First-principles data

TiMo (space group C2/m); r²SCAN; ΔHf: 0.09 eV atom⁻¹
clausthalite (PbSe), +2% biaxial strain in the (001) plane, other dimensions held; GGA-PBEsol; strain energy: 10.01 meV/atom; half-trace of the in-plane stress tensor (compression negative): 2.610 GPa
strontium zirconium titanium oxide Sr2ZrTiO6 (space group Fm-3m), -2% biaxial strain in the (111) plane; r²SCAN; hole effective mass (harmonic mean over directions): 1.233 mₑ; strain energy: 11.32 meV/atom; half-trace of the in-plane stress tensor (compression negative): -6.804 GPa
cadmium mercury zinc selenide Cd3Hg3Zn2Se8 (space group Cmm2), +1.6% biaxial strain in the (001) plane; Stillinger-Weber (force field); strain energy: 3.421 meV/atom; half-trace of the in-plane stress tensor (compression negative): 1.282 GPa
Pb2RuGeO6 (space group I4/m); GGA-PBEsol; density of states within about 0.2 eV of the Fermi energy: 0.459 states/eV per atom; degree of spin polarisation around EF: -81.50 %; largest on-site spin moment: 1.256 Bohr magnetons
iron nickel oxide FeNiO2 (space group C2/m); revPBE (remark: doubtful); density of states within about 0.4 eV of the Fermi energy: 0.779 states/eV per atom
h-BN (space group P63/mmc), at 0.5 GPa; GFN1-xTB (tight binding); electron band mass: 0.66 mₑ
Ti3Se2Te4 (space group P3m1), +3% uniaxial strain along [11-20]; PBE+D3(BJ); average Poisson strain: -0.708 %
Ge3C (space group P2/m), -1.2% biaxial strain in the (001) plane; r²SCAN; distance from carbon to the furthest atom in its first coordination sphere: 1.512 Å; lattice strain Δd/d0 of the (001) planes: 0.826 %
cesium chromium sulfide CsCrS2 (space group R-3m); GGA-PBEsol; ρ: 4.706 g/cm³; mean nearest-neighbor separation: 2.658 Å; cell parameter a: 3.674 Å; c-axis length: 22.55 Å; average distance from the Cs site to its 6 nearest neighbors: 3.327 Å
copper rhodium oxide CuRh2O4 (space group Fd-3m); GGA-PBEsol; magnetic moment per atom: 0.10 μB per atom
Na5MnSO2 (space group P4/mmm); GGA-PBE; ρ: 2.195 g/cm³; mean nearest-neighbor separation: 2.246 Å; cell parameter a: 4.609 Å; c-axis length: 8.332 Å; average distance from the Mn site to its 2 nearest neighbors: 1.847 Å
TiPdTe4 (space group P2/m); rVV10; ΔHf: -0.40 eV atom⁻¹
yttrium tantalum oxide YTaO4 (space group Cmmm); GGA-PBEsol; ΔHf: -3.23 eV atom⁻¹ [experiment: YTaO4 (M' monoclinic, P2/c): formation enthalpy -2067 kJ/mol (powder, 298 K, oxide melt solution calorimetry with literature oxide enthalpies)]
rutile NbO2, at 4 GPa; r²SCAN; mean atomic volume: 11.6 Å³/atom [experiment: NbO2 (I41/a) at ambient pressure: volume 11.72 Å³/atom (diffraction)]
lithium zinc aluminum antimonide Li2Zn2AlSb (space group R3m), +2% uniaxial strain along [0001], other dimensions held; LDA; mean nearest-neighbor separation: 2.623 Å; shortest Li nearest-neighbour distance: 2.687 Å; distance from lithium to the furthest atom in its first coordination sphere: 3.295 Å
titanium iridium silicide TiIrSi4 (space group Amm2); LDA; density of states within about 0.2 eV of the Fermi energy: 0.465 states/eV per atom
wurtzite BeO, +0.8% uniaxial strain along [0001]; LDA; computed band gap Eg: 7.51 eV [experiment: unstrained BeO (P63mc): band gap 10.6 eV]
calcium scandium hafnium oxide CaSc2HfO6 (space group R32); vdW-DF-cx (remark: doubtful: it includes the strain energy of another functional's geometry); ΔHf: -3.61 eV atom⁻¹
cadmium zinc sulfide CdZnS2 (space group P3m1); BLYP (remark: without LO-TO splitting); highest phonon wavenumber at q = 0 (without LO–TO splitting): 312 cm⁻¹
cobalt vanadium oxide CoVO4 (space group Cmmm), +1% biaxial strain in the (010) plane; LDA; density of states within about 0.2 eV of the Fermi energy: 0.513 states/eV per atom
TiVO3 (space group R3c); PBE+U; largest on-site spin moment: 2.427 Bohr magnetons
lanthanum yttrium tantalum oxide LaYTa2O8 (space group P2); MACE-MPA-0 (machine-learned potential); softest optical mode frequency at q = 0 (negative if unstable): 86.78 cm⁻¹
aluminum niobium oxide AlNbO4 (space group Pnc2), -2.25% biaxial strain in the (100) plane; MACE-MPA-0 (machine-learned potential); softest optical mode frequency at q = 0 (negative if unstable): 139.0 cm⁻¹